First-principles data

Ti2Se (P63/mmc), -3.6% biaxial strain in the (0001) plane, other dimensions held by r2SCAN → lowest zone-center optical phonon frequency (negative if imaginary) 102.3 cm⁻¹
tetragonal ordered In$_{0.25}$Ga$_{0.75}$Sb (P$\bar{4}$m2) by PBEsol+D3(BJ) → lowest zone-center optical phonon frequency (negative if imaginary) 33.85 cm⁻¹
monoclinic PtSSe (C2/m), -1.2% isotropic strain within the (100) plane by PET-OMat-S+D3(BJ) (machine-learned potential) → lowest zone-center optical phonon frequency (negative if imaginary) 100.8 cm⁻¹
CdGaAlSe3Te (P1), on the lattice of CdInAlSe3Te by r2SCAN → lowest zone-center optical phonon frequency (negative if imaginary) 58.39 cm⁻¹, orientationally averaged electronic relative permittivity ε$_{r}$,∞ 6.345, polarization-averaged long-wavelength refractive index 2.519
D019 WCo$_{3}$, -3% isotropic strain within the (0001) plane by HSEsol (remark: doubtful) → lowest zone-center optical phonon frequency (negative if imaginary) 119.8 cm⁻¹
monoclinic ordered AlP$_{0.625}$Sb$_{0.375}$ (Pm), in the Ga$_{8}$P$_{5}$Sb$_{3}$ lattice by PBEsol → lowest zone-center optical phonon frequency (negative if imaginary) 26.83 cm⁻¹
tetragonal ordered Al$_{0.2}$Ga$_{0.8}$N (I4/m) by PBEsol → lowest zone-center optical phonon frequency (negative if imaginary) 172.9 cm⁻¹, orientationally averaged electronic relative permittivity ε$_{r}$,∞ 7.492, polarization-averaged long-wavelength refractive index 2.737, n$_{e}$ − n$_{o}$ 0.014; vs measured: Al0.2Ga0.8N (alloy, P63mc): electronic permittivity = 4.77 (film, in the basal plane, room-temperature infrared reflectance fit)
tetragonal AuH$_{4}$WNS$_{4}$ (I$\bar{4}$), in the AgH$_{4}$WNS$_{4}$ lattice by r2SCAN+D3(BJ) → lowest zone-center optical phonon frequency (negative if imaginary) -176.9 cm⁻¹